DFT (r2SCAN) gives GaAl3 intermetallic (Cmmm, no. 65) (remark: doubtful) a mean Fermi velocity of 12.35 10⁵ m/s.

HSE12s+SOC gives W2Ag2CuAl3 intermetallic (P4mm, no. 99) a volume of 15.3 Å³/atom.

M06-2X gives AlHKSb (R3m, no. 160) a calculated band gap of 4.05 eV.

DFT (r2SCAN) gives AsCsH (P-1, no. 2) a volume of 29.6 Å³/atom.

r2SCAN+D3(BJ) gives Nb2CdCl6 (niobium cadmium chloride) (C2/m, no. 12) a volume of 21.5 Å³/atom.

HSE12 predicts that Sr2GaAl7 intermetallic (P-4m2, no. 115) has a calculated band gap of 0.00 eV.

PET-OMat-S (machine-learned potential) gives Be4CdTe5 (beryllium cadmium telluride) (I-4m2, no. 119) a lowest optical phonon at the zone centre (negative if imaginary) of 42.12 cm⁻¹.

SevenNet-0 (machine-learned potential) predicts that Sc2Rh4Cu2B (scandium rhodium copper boride) (I4/mmm, no. 139) has a shear modulus (Hill average) of 31.10 GPa, a Young's modulus (Hill average) of 87.46 GPa, an elastic constant C11 of 201.5 GPa, an elastic constant C12 of 107.6 GPa, an elastic constant C13 of 148.9 GPa and an elastic constant C33 of 199.7 GPa.

DFT-LDA predicts that CdCl2F2Rb2 (I4/mmm, no. 139) has an electron effective mass of 0.45 m_e.

DFT (PBEsol) predicts that AlGaNP (P1, no. 1) (+1.5% [100] uniaxial strain) has a lowest optical phonon at the zone centre (negative if imaginary) of 106.0 cm⁻¹.

PET-MAD-S 1.6 (machine-learned potential) predicts that In2Ga3Al2P7 (indium gallium aluminum phosphide) (R3m, no. 160) has a volume of 21.8 Å³/atom.

PET-MAD-S 1.6+D3(BJ) (machine-learned potential) predicts that titanium trisulfide (TiS3) (Cmcm, no. 63) (biaxial ε∥ = -0.75%, (010) plane) has a volume of 18.4 Å³/atom. In the lab, unstrained TiS3 (P21/m) shows a volume of 18.12 Å³/atom (293 K, diffraction).

DFT (PBEsol) gives Sn7Se5Te2 (R-3m) a lowest optical phonon at the zone centre (negative if imaginary) of 26.70 cm⁻¹.

hybrid DFT (HSE06) gives anatase titania (sheared by +4.5% between the [100] and [001] axes) a calculated band gap of 3.64 eV. Measurements on unstrained TiO2 (anatase, I41/amd) find a band gap of 3.2 eV.

DFT (r2SCAN) predicts that FeGaSi (iron gallium silicide) (F-43m, no. 216) (lattice fixed to that of FeGaGe) (remark: doubtful: the cells may be in different spin or electronic states, so their differences needn't come from the stated change) has a density of states within about 0.2 eV of the Fermi level of 0.400 states/eV per atom and a mean Fermi velocity of 7.297 10⁵ m/s.

DFT (r2SCAN) predicts that VGa3 intermetallic (I4/mmm, no. 139) has a lattice constant a of 3.698 Å, a lattice constant c of 8.412 Å, a density of 7.508 g/cm³ and a mean distance to the nearest neighbour of 2.615 Å.